Calculated properties

formula & space group & method & result & measured \\
\hline
potassium trifluorostannate(II) & R3c & PBEsol & maximum longitudinal piezoelectric stress coefficient 0.77 C m⁻²; piezoelectric d coefficient for hydrostatic loading 19.7 pC/N; maximum thickness-extensional electromechanical coupling k_t² 32.7 %; minimum principal converse piezoelectric coefficient d with the field along the polar axis -2.0 pC/N; max. thickness-shear k² 57.5 %; maximum e$_{31}$,f 1.28 C m⁻² & - \\
ZrRuH & P4/mmm & PBE & atomic volume 13 Å³ per atom & - \\
cesium tin(IV) bromide & P$\bar{3}$m1 & r²SCAN+rVV10 & theoretical E$_{g}$ 1.8 eV & - \\
Os$_{2}$Ge$_{3}$ & Pbcn & r²SCAN+rVV10 & ρ$_{calc}$ 13.00 g cm⁻³; decomposition energy (negative if stable) -1 meV per atom; cohesive energy per atom 5.94 eV atom⁻¹ & density = 12.82 g/cm³ (orthorhombic Ru2Ge3 type, X-ray density) \\
ZrVP & Pnma & r2SCAN & atomic volume 15 Å³ per atom & volume = 15.39 Å³/atom (diffraction) \\
Re3Ru & Imm2 & PBEsol & ratio of the largest to the smallest principal resistivity 1.44; ρ$_{el}$-ph (T = 300 K, lowest-resistivity direction) 12.30 μΩ cm; line resistivity at 8 nm linewidth and 300 K (square cross-section) 18.8 μΩ cm & - \\
NaHf$_{2}$PS$_{2}$ & P$\bar{3}$m1 & r2SCAN & ρ$_{calc}$ 6.92 g cm⁻³; decomposition energy (negative if stable) -9 meV per atom; cohesive energy per atom 5.48 eV atom⁻¹; D(E$_{F}$) 0.24 per eV per atom & - \\
NaZnP & Pnma & r2SCAN & electron effective mass for density of states calculations 1.46 m_e; electron effective mass in the lightest direction 0.31 m_e; electron effective mass in the heaviest direction 1.02 m_e; interband spacing to the next-higher band at the electron band edge 0.00 eV; DOS effective mass m$_{d}$* for holes 1.19 m_e; smallest principal effective mass of holes 0.54 m_e & - \\
AlBN2 & R-3m & HSE06 & formation energy -1.0 eV atom⁻¹ & - \\
Ca2Pd3Cd & R-3m & PBEsol & resistivity ρ at 300 K 10 μΩ cm & - \\
trititanium pentaoxide & Immm & r²SCAN+rVV10 & net magnetization 0.0 μB/atom & - \\
Hf(SO4)2·4H2O & Fddd & r²SCAN+rVV10 & ρ$_{calc}$ 3.63 g cm⁻³; decomposition energy (negative if stable) -29 meV per atom; cohesive energy per atom 4.46 eV atom⁻¹ & - \\